We ran r2SCAN on Ni2TiHfSi2 [Amm2, #38] (+3% biaxial strain in the (001) plane) and found that its calculated E_gap is 0.00 eV. We ran mTASK on Mg4RbSb3 [P4/mmm, #123] (-0.5% uniaxial strain along [001]) and found that its mh* (harmonic average over directions) is 0.586 m0. We ran LDA on Cs2InBiI6 [R3] (remark: doubtful) and found that its formation enthalpy is -1.21 eV per atom. When PbSe2 [Pnma, #62] is calculated with r2SCAN, the mass per unit volume is 6.402 g/cm³, the average nearest-neighbour interatomic distance is 2.614 Å, the cell parameter a is 12.94 Å, the b lattice parameter is 5.362 Å, the c lattice constant is 5.460 Å and the mean distance between the Se site and its first-shell neighbors is 2.900 Å. We ran HSE03 on PtRh2Sc3 [P4/mmm, #123] and found that its calculated E_gap is 0.00 eV. We ran PBEsol on AuPt2Sc [P4/mmm, #123] and found that its atomic volume is 16.0 Å^3/atom. We ran HSE06 on Rh3Cr [Pm-3m, #221] (spins parallel) and found that its calculated E_gap is 0.00 eV. When Bi6Sn3SbAs2 [C2/m, #12] is calculated with r2SCAN, the average DOS within approximately ±0.4 eV of the Fermi level is 0.520 states/eV per atom. We ran HSE06 on VTe [Cmcm, #63] and found that its calculated E_gap is 0.36 eV. When Ag2AuPt [R-3m, #166] (+1.2% uniaxial strain along [0001]) is calculated with r2SCAN (remark: doubtful), the total energy per atom referenced to zero strain is 1.009 meV atom⁻¹. When Sc4PbTe3 [Pm-3m] is calculated with MACE-MPA-0 (machine-learned potential), the atomic volume is 25.8 Å^3/atom. We ran LDA on Mo2W3Nb3 [Cmm2, #35] and found that its average DOS within approximately ±0.2 eV of the Fermi level is 0.563 states/eV per atom. We ran PBEsol on HfIr2Cu [P4/mmm] and found that its formation enthalpy is -0.60 eV per atom. We ran SevenNet-0 (machine-learned potential) on Al2CrTi3C2 [P3m1, #156] and found that its atomic volume is 13.2 Å^3/atom. When NaIn2I3 [Immm] is calculated with PBEsol (remark: without LO-TO splitting), the ω_max(Γ) is 129 cm⁻¹. We ran SCAN on InPt2Cr [P4/mmm, #123] (-2.4% biaxial strain in the (001) plane) and found that its maximum local spin moment is 3.660 μ_B. We ran r2SCAN on GaCd3In4Zr8 [I4/mmm, #139] (-1.5% uniaxial strain along [001]) and found that its average DOS within approximately ±0.4 eV of the Fermi level is 0.683 states/eV per atom, its total energy per atom referenced to zero strain is 1.203 meV atom⁻¹ and its uniaxial stress (+ tensile, − compressive) is -1.213 GPa. When MnFePtNi [Imm2] is calculated with optB88-vdW, the average DOS within approximately ±0.4 eV of the Fermi level is 1.312 states/eV per atom and the maximum local spin moment is 2.661 μ_B. When AsS (C2/c) at ambient pressure is measured, the volume is 25.21 Å³/atom (diffraction). When AsS [C2/c, #15] (at 3 GPa) is calculated with r2SCAN+D3(BJ), the atomic volume is 21.8 Å^3/atom. When SbNSe [P21/c, #14] (+2% biaxial strain in the (001) plane, other dimensions held) is calculated with rev-vdW-DF2, the average nearest-neighbour interatomic distance is 2.095 Å, the smallest first-neighbour distance of nitrogen is 1.112 Å and the first-shell N bond distance (max.) is 1.112 Å. We ran HSEsol on Bi3Ca7O2 [I4/mmm, #139] (+2.4% biaxial strain in the (001) plane, other dimensions held) and found that its calculated E_gap is 0.00 eV. We ran PBEsol on Rb2SCl4Br2 [I4/mmm, #139] and found that its mh* (harmonic average over directions) is 1.467 m0, its isotropic shear modulus μ (Hill approximation) is 7.89 GPa, its VRH-averaged elastic modulus E is 19.93 GPa, its C11 is 25.33 GPa and its C12 is 6.71 GPa. When Ti2ZrBa3O9 [Amm2, #38] is calculated with AK13 (remark: doubtful), the mh* (harmonic average over directions) is 1.692 m0. We ran PBEsol on SnCaS3 [Cmcm, #63] and found that its isotropic shear modulus μ (Hill approximation) is 32.44 GPa, its VRH-averaged elastic modulus E is 83.55 GPa, its ν_VRH is 0.288, its longitudinal sound velocity vl (polycrystalline) is 5.209 km/s and its vt (polycrystal) is 2.844 km/s. We ran MVS on NiFeF6 [R-3, #148] (on the lattice of FePdF6) (remark: doubtful: the cells may be in different spin or electronic states, so their differences needn't come from the stated change) and found that its magnetic moment per atom is 0.75 μ_B/atom. We ran PET-OMat-S (machine-learned potential) on NiTa4 [I4/m, #87] (remark: without LO-TO splitting) and found that its ω_max(Γ) is 184 cm⁻¹. We ran r2SCAN on Ag4Pt4ScY3 [Cm, #8] (+2.4% uniaxial strain along [100]) and found that its average DOS within approximately ±0.4 eV of the Fermi level is 0.448 states/eV per atom, its total energy per atom referenced to zero strain is 2.967 meV atom⁻¹ and its uniaxial stress (+ tensile, − compressive) is 1.944 GPa. When Tl3Na2RbI6 [C2/m, #12] is calculated with r2SCAN, the calculated E_gap is 3.22 eV. We ran PBEsol on K2BaGeSSe3 [P1, #1] (on the lattice of BaAg2GeSSe3) and found that its mh* (harmonic average over directions) is 0.942 m0. We ran PET-MAD-S 1.6 (machine-learned potential) on B6NP5 [Pmm2, #25] (-3% biaxial strain in the (001) plane) and found that its atomic volume is 10.2 Å^3/atom. We ran optB88-vdW on PtSr2Ge [R3m, #160] and found that its atomic volume is 33.6 Å^3/atom. We ran PET-MAD-S 1.6 (machine-learned potential) on Ga2Cu2YBa [P-3m1, #164] and found that its C44 is 18.84 GPa, its ν_VRH is 0.306, its longitudinal sound velocity vl (polycrystalline) is 3.965 km/s, its vt (polycrystal) is 2.095 km/s and its ΘD (elastic) is 246.7 K.